phosphonium bromide in P4/nmm was studied in r²SCAN+D3(BJ), where its volume equals 12.6 Å^3/atom.
Within HSE, ScRuZn$_{5}$ in P4/mmm (biaxially strained by -1.2% in the (001) plane) is found to have a volume of 17.0 Å^3/atom.
Within WC, Rh$_{3}$Ga in Fm$\bar{3}$m (remark: doubtful) is found to have a volume of 14.0 Å^3/atom.
In$_{3}$BN$_{2}$P$_{2}$ in P3m1 was studied in PET-OMAD-S (machine-learned potential), where its volume equals 16.8 Å^3/atom.
fluorite-type cobalt disilicide in Fm$\bar{3}$m was studied in GFN1-xTB (tight binding), where its volume equals 13.7 Å^3/atom. Experiment gives it a volume of 12.87 Å³/atom (diffraction).
tantalum mononitride in P6$_{3}$/mmc was studied in r²SCAN-L, where its volume equals 10.8 Å^3/atom. Experimentally, TaN (P6/mmm) has a volume of 11.31 Å³/atom (diffraction).
Within vdW-DF-C09, MgLaNi$_{2}$Ga$_{2}$ in P$\bar{3}$m1 (biaxially strained by +0.8% in the (0001) plane) is found to have a volume of 17.9 Å^3/atom.
Hf$_{3}$MoN$_{3}$ in R3m (P = 3 GPa) was studied in PET-MAD-S 1.6 (machine-learned potential), where its volume equals 12.4 Å^3/atom.
VCrP in P-62m was studied in GGA-PBEsol, where its volume equals 11.6 Å^3/atom.
Within GGA-PBEsol, Sc$_{2}$FeIn in P4/mmm is found to have a volume of 18.1 Å^3/atom.
Within SOGGA, Hf$_{5}$C$_{4}$O in R$\bar{3}$m is found to have a volume of 12.0 Å^3/atom.
LaNiAs$_{2}$ in P4/nmm (biaxially strained by +2% in the (001) plane) was studied in GGA-PBEsol, where its volume equals 20.0 Å^3/atom.
Hg$_{3}$Mn$_{3}$Se$_{2}$Te$_{4}$ in P3m1 was studied in GGA-PBEsol, where its volume equals 30.6 Å^3/atom.
GaIn$_{4}$As$_{2}$Sb$_{3}$ in I$\bar{4}$m2 (+3% uniaxial deformation along [100]) was studied in vdW-DF2, where its volume equals 36.1 Å^3/atom.
Within r²SCAN, Mg$_{2}$Cd$_{5}$Se$_{2}$Te$_{5}$ in R3m is found to have a volume of 32.7 Å^3/atom.
Pt$_{7}$Ni in Fm$\bar{3}$m (-3% uniaxial deformation along [111]) was studied in EAM (force field), where its volume equals 14.4 Å^3/atom.
Hf$_{6}$AlGaN$_{2}$ in Amm2 (+1.6% uniaxial deformation along [001]) was studied in BEEF-vdW, where its volume equals 16.8 Å^3/atom.
Ge$_{6}$SSe$_{3}$Te$_{2}$ in P3m1 (biaxially strained by +1% in the (0001) plane) was studied in GGA-PBEsol, where its volume equals 22.9 Å^3/atom.
Cs$_{4}$K$_{2}$SbP in P$\bar{6}$m2 was studied in PBEsol+D3(BJ), where its volume equals 41.0 Å^3/atom.
C18H10Cl2O2S2 in P-1 (at 1 GPa) was studied in HSE06+D3, where its volume equals 10.7 Å^3/atom. In the lab, C18H10Cl2O2S2 (P-1) at ambient pressure shows a volume of 11.20 Å³/atom (130 K, diffraction).
Within HSE, KFeO$_{3}$ in Pm$\bar{3}$m is found to have a volume of 11.2 Å^3/atom.
WPSe$_{5}$ in C2/c was studied in HSE, where its volume equals 25.1 Å^3/atom.
YO$_{3}$ in Cmcm was studied in BLYP, where its volume equals 12.2 Å^3/atom.
MoPd$_{4}$ in I4/m was studied in EAM (force field), where its volume equals 15.4 Å^3/atom.